DFT results

| compound | symmetry | system | method | result | experiment |
|---|---|---|---|---|---|
| BiCd4O(BO3)3 | Cm | - | hybrid DFT (HSE06) | calculated E_g^dir 4.20 eV | - |
| TiWB(170) | Cmcm | - | DFT (r2SCAN) | specific surface energy 3.31 J/m² | - |
| Mg8CrIr7F48 | R-3 | - | DFT (r2SCAN) | calculated band gap E_g 0.00 eV | - |
| monoclinic double perovskite barium neodymium niobate | C2/m | - | DFT (r2SCAN) | mean atomic volume 15.9 Å^3/atom | volume 15.69 Å³/atom (diffraction) |
| Ba7CdSn12O32 | Cm | - | r2SCANh | calculated band gap E_g 3.22 eV | - |
| Ti4Ta2C5 | C2/m | H_i defect | DFT (r2SCAN) | E_b of one added H atom 0.55 eV; relaxation volume Ω_rel of an interstitial hydrogen atom 0.3 Å³; net cell magnetic moment change ΔM for one added H atom 0.00 μB | - |
| Zr2N2Se | P6_3/mmc | - | DFT (r2SCAN) | density 6.27 g cm⁻³; energy above the convex hull of competing phases -155 meV/atom; E_coh 6.59 eV atom⁻¹ | - |
| Fe5Co | Cmmm | - | DFT (r2SCAN) | density 8.11 g cm⁻³; energy above the convex hull of competing phases 5 meV/atom; E_coh 4.76 eV atom⁻¹; D(E_F) 0.54 per eV per atom | - |
| La2MgTiO6 | P21/c | - | DFT (r2SCAN) | ΔE_rxn for sulfiding with H2S -0.10 eV per H₂S | - |
| BiNbO4 (bismuth orthoniobate) | I4_1/a | - | r2SCAN+rVV10 | mean atomic volume 13.2 Å^3/atom | BiNbO4 (P-1): volume 13.55 Å³/atom (diffraction) |
| Mg3Au2Zn | P-3m1 | (10-13) surface | DFT (r2SCAN) | specific surface energy 0.91 J/m² | - |
| La2Cu2Ga | Cmmm | - | DFT (r2SCAN) | magnetization M 0.00 μB per atom | - |
| Y2Mo3Si4 | P21/c | - | DFT (r2SCAN) | bulk elastic modulus 164 GPa | - |
| HfS3 (hafnium trisulphide) | P2_1/m | - | r2SCAN+rVV10 | hydrogenic donor ionization energy E_D 208.1 meV; donor Bohr radius 3.6 Å; static permittivity ε_s in the screened Coulomb potential of a point charge 9.4 | - |
| Sm3SiS6Cl | P2_1 | - | DFT (r2SCAN) | ΔH_f -2.00 eV atom⁻¹ | - |
| ErRhPb | P-62m | - | DFT (r2SCAN) | ΔH_f -0.76 eV atom⁻¹ | - |